{"compound": "Cs3RbAu2P2", "space_group": "Pm, monoclinic", "system": "+3% biaxial strain in the (001) plane", "method": "GGA-PBEsol", "remark": "without LO-TO splitting", "maximum zone-center phonon frequency (no LO-TO splitting) [1/cm]": 297}
{"compound": "3R-MoSe2", "system": "+1.5% uniaxial strain along [1-100]", "method": "GFN1-xTB (tight binding)", "remark": "without LO-TO splitting", "maximum zone-center phonon frequency (no LO-TO splitting) [1/cm]": 288, "measured": "MoSe2 (2H, P63/mmc): highest zone-centre phonon = 353 cm⁻¹ (few layers, film, 2 layers, 300 K, confocal Raman)"}
{"compound": "Cu8Co", "space_group": "I4/mmm, tetragonal", "method": "r²SCAN", "crystal density [g/cm^3]": 9.116, "average nearest-neighbour interatomic distance [Å]": 2.524, "unit-cell parameter a [Å]": 7.575, "c [Å]": 3.602, "average distance from the Co site to its 12 nearest neighbors [Å]": 2.533}
{"compound": "AgAl", "space_group": "I41/amd, tetragonal", "system": "on the lattice of AgIn", "method": "HSE", "computed Eg [eV]": 0.00}
{"compound": "HfZr2N", "space_group": "C2", "system": "-0.5% uniaxial strain along [100]", "method": "r²SCAN", "average volume per atom [Å3/atom]": 18.0}
{"compound": "Cu2O", "space_group": "Fd-3m", "method": "r2SCAN+rVV10", "computed Eg [eV]": 1.25, "measured": "Cu2O (cuprite, Pn-3m): band gap = 2.1 eV"}
{"compound": "AuAlO2", "space_group": "Pna21, orthorhombic", "method": "GGA-PBEsol", "formation energy from the elements [eV per atom]": -1.68}
{"compound": "KLaBaF6", "space_group": "P3, trigonal", "method": "PBEsol+D3(BJ)", "remark": "doubtful", "lowest optical-branch frequency at the BZ center (negative for an imaginary mode) [1/cm]": 40.28}
{"compound": "CaAgCuSi2", "space_group": "F222, orthorhombic", "method": "rev-vdW-DF2", "electronic density of states near the Fermi level (within about 0.4 eV) [states/eV per atom]": 0.313}
{"compound": "HfRhPdZn", "space_group": "I-4m2, tetragonal", "method": "LDA", "electronic density of states near the Fermi level (within about 0.2 eV) [states/eV per atom]": 0.309, "avg. Fermi velocity vF [10⁵ m/s]": 6.534}
{"compound": "Ir5Au", "space_group": "P4/mmm, tetragonal", "method": "SG4", "remark": "without LO-TO splitting", "maximum zone-center phonon frequency (no LO-TO splitting) [1/cm]": 205}
{"compound": "Y4CNO2", "space_group": "I4/mmm, tetragonal", "method": "MACE-MPA-0 (machine-learned potential)", "B0 [GPa]": 147}
{"compound": "CdAlAsS", "space_group": "R3m, rhombohedral", "method": "WC", "computed Eg [eV]": 1.33}
{"compound": "CaMoN2", "space_group": "P63/mmc, hexagonal", "method": "PET-MAD-S 1.6 (machine-learned potential)", "formation energy from the elements [eV per atom]": -1.10}
{"compound": "HfPdTe4", "space_group": "P-3m1, trigonal", "method": "PET-OMat-S (machine-learned potential)", "lowest optical-branch frequency at the BZ center (negative for an imaginary mode) [1/cm]": 16.76}
{"compound": "Ti5TaAu2", "space_group": "P-4m2, tetragonal", "method": "mBEEF", "average volume per atom [Å3/atom]": 16.3}
{"compound": "SrRhSn", "space_group": "P4/nmm", "method": "r2SCAN+rVV10", "average volume per atom [Å3/atom]": 25.4}
{"compound": "Ir4Ni2AlIn5", "space_group": "I4/mmm", "method": "HSE", "electronic density of states near the Fermi level (within about 0.4 eV) [states/eV per atom]": 0.205}
{"compound": "Ga2NAs", "space_group": "R3m, rhombohedral", "system": "at 6 GPa", "method": "GGA-PBEsol", "electrical resistivity at 300 K [μΩ·cm]": 46.4}
{"compound": "NbPt4", "space_group": "I4/m", "method": "MACE-MPA-0 (machine-learned potential)", "Voigt–Reuss–Hill shear modulus [GPa]": 89.60, "Hill Young's modulus EH [GPa]": 240.4, "elastic stiffness constant C11 [GPa]": 351.4, "elastic stiffness constant C12 [GPa]": 199.2, "elastic stiffness constant C13 [GPa]": 213.2, "elastic stiffness constant C33 [GPa]": 326.3}
{"compound": "Ti2Sn3S7Se3", "space_group": "P3m1, trigonal", "system": "+0.75% uniaxial strain along [11-20]", "method": "rVV10", "average volume per atom [Å3/atom]": 23.2}
{"compound": "A15 Mo3Sn", "space_group": "Pm-3n, cubic", "system": "-3% biaxial strain in the (001) plane", "method": "LDA (VWN)", "electronic density of states near the Fermi level (within about 0.2 eV) [states/eV per atom]": 0.594}
{"compound": "CdZnSeTe", "space_group": "P3m1, trigonal", "method": "r²SCAN", "lowest optical-branch frequency at the BZ center (negative for an imaginary mode) [1/cm]": 20.07}
{"compound": "In2BiSbS6", "space_group": "Pmn21, orthorhombic", "system": "+1.5% biaxial strain in the (100) plane, other dimensions held", "method": "LDA", "computed minimum direct band gap [eV]": 1.584}
{"compound": "GaAl2B2P5", "space_group": "R3m, rhombohedral", "method": "GGA-PBEsol", "remark": "without LO-TO splitting", "maximum zone-center phonon frequency (no LO-TO splitting) [1/cm]": 750}
{"compound": "Ga3C", "space_group": "R-3m, rhombohedral", "system": "on the lattice of Al3C", "method": "LDA (VWN)", "electronic density of states near the Fermi level (within about 0.2 eV) [states/eV per atom]": 0.319, "avg. Fermi velocity vF [10⁵ m/s]": 8.824}
{"compound": "ordered Hf0.75Ti0.25C", "space_group": "I4/mmm, tetragonal", "method": "BEEF-vdW", "average volume per atom [Å3/atom]": 12.0}
{"compound": "InGa3PSb3", "space_group": "P3m1, trigonal", "system": "+1% uniaxial strain along [0001]", "method": "GAM", "remark": "without LO-TO splitting", "maximum zone-center phonon frequency (no LO-TO splitting) [1/cm]": 310}
{"compound": "ordered Hg0.2Zn0.8Te", "space_group": "R3m, rhombohedral", "system": "+3% uniaxial strain along [1-100]", "method": "r²SCAN", "strain-induced change in total energy [meV per atom]": 4.853, "σ (uniaxial, tension positive) [GPa]": 1.749}
{"compound": "Sc2SbAsO6", "space_group": "R3m, rhombohedral", "system": "-0.8% biaxial strain in the (10-10) plane", "method": "GGA-PBEsol", "remark": "without LO-TO splitting", "maximum zone-center phonon frequency (no LO-TO splitting) [1/cm]": 749}
{"compound": "Hg3Ag", "space_group": "Cmmm", "method": "PET-OMat-S (machine-learned potential)", "remark": "without LO-TO splitting", "maximum zone-center phonon frequency (no LO-TO splitting) [1/cm]": 119}
{"compound": "Ca2SnO4", "space_group": "Pbam", "system": "+1.5% biaxial strain in the (001) plane", "method": "GGA-PBEsol", "strain-induced change in total energy [meV per atom]": 4.533, "half-trace of the in-plane stress tensor (compression negative) [GPa]": 3.682}